Computed values

As$_3$Ga$_5$N$_2$ (space group R3m) by PET-OMat-S (machine-learned potential) -> volume 19 Å³ per atom
C4H5ClN2O4 (space group P21/c), at 4.5 GPa by HSE06+D3 -> lattice constant a 4.914 Å, lattice constant b 8.257 Å, lattice constant c 14.39 Å, density 2.159 g/cm³, mean distance to the nearest neighbour 1.194 Å, shortest distance from Cl to its first shell of neighbours 1.422 Å [observed: C4H5ClN2O4 (P21/c): a = 5.276, b = 8.627 Å (294 K, diffraction, on the paper's own axes)]
CoFe$_5$Pd$_4$ (space group Cmmm) by PBEsol -> volume 13 Å³ per atom
Co$_8$Ge (space group I4/mmm) by PET-OMat-S (machine-learned potential) -> bulk modulus 165 GPa